DFT results

Task: estimate the HSE06@PBE result for Ge$_2$BiSbS$_5$ [Cm, No. 8] (-1% uniaxial strain along [001]).
Answer: calculated minimum direct energy gap 0.768 eV

Q: What does PET-OMat-S (machine-learned potential) give for HfZrN2 [P-6m2] (remark: without LO-TO splitting)?
A: The highest-frequency Γ mode without LO–TO splitting is 626 cm^-1.

Q: What does PBE give for NaS [P$\bar{6}$2m, No. 189] (at 6 GPa)?
A: The atomic volume is 19.6 Å3/atom.
When NaS (R-3m) at ambient pressure is measured, the volume is 26.23 Å³/atom (diffraction).

Task: estimate the SevenNet-l3i5 (machine-learned potential) result for a 2D sheet of VTe$_2$.
Answer: average in-plane Young's modulus Y$_{2D}$ 26.90 N/m